rock-salt TiC (space group Fm-3m), +0.75% uniaxial strain along [001] | MEAM (force field) | V/N 10.8 Å³ per atom [lab value: unstrained TiC (Fm-3m): volume 10.13 Å³/atom (diffraction)]
CaAg<sub>2</sub>Ga<sub>3</sub> (space group No. 191) | PET-MAD-S 1.6 (machine-learned potential) | V/N 19.2 Å³ per atom
Sr<sub>2</sub>ZnGe<sub>3</sub> (space group No. 8) | DFT-r2SCAN (remark: doubtful: it relaxed to a cell whose proportions differ from the given one's by over 8%) | V/N 24.3 Å³ per atom
Cd<sub>2</sub>Zn<sub>2</sub>S<sub>3</sub>Te (space group No. 160) | DFT-r2SCAN | V/N 24.5 Å³ per atom
In<sub>3</sub>Al<sub>2</sub>As<sub>3</sub>Sb<sub>2</sub> (space group No. 160), +3% (10-10) biaxial strain | HSE12s+SOC | V/N 29.8 Å³ per atom
Mg<sub>8</sub>Cu<sub>2</sub>AlZn (space group No. 89) | DFT-HSE06 | V/N 19.4 Å³ per atom
Cs<sub>2</sub>Na<sub>3</sub>AgF<sub>6</sub> (space group No. 5) | DFT-r2SCAN | V/N 17.8 Å³ per atom
ZrCuAuZn (space group F-43m) | DFT-PBEsol | V/N 16.0 Å³ per atom